At the HSE06 level, silicon substituting for aluminum (next to 3 C) in Al8C3N4 (space group #166) (12.5% Si doping) shows a density of states within about 0.4 eV of the Fermi level of 0.112 states/eV per atom. At the PET-OMat-S (machine-learned potential) level, Zr2Hf2MgSr3Sb8 (space group #12) shows a transverse speed of sound in a polycrystal of 1.885 km/s and an elastic Debye temperature of 203.3 K. According to HSE06, the Bi3AsTe3(010) surface (space group #11) (slab thickness = 8.6 Å) has a calculated band gap of 0.37 eV. According to PET-OMat-S (machine-learned potential), MoNiO4 (space group #63) (remark: without LO-TO splitting) has a highest zone-center phonon of 879 cm-1. Measurements on MoNiO4 (C2/m) find a highest zone-centre phonon of 961.7 cm⁻¹ (single crystal, 295 K, Raman spectroscopy).